Simulation summary

| Formula | Space group | Theory | V/N [Å³/atom] | lab value |
|---|---|---|---|---|
| monoclinic Pd3Pt2NiSiGe2 | Pm, #6 | PBEsol | 14.2 | - |
| HfZr3C4 | Pm-3m | PBEsol | 12.6 | - |
| theta-Al2O3 | C2/m | PBE | 9.7 | volume 9.37 Å³/atom (diffraction) |
| monoclinic HfZrH4 | C2/m, #12 | PBEsol | 8.7 | - |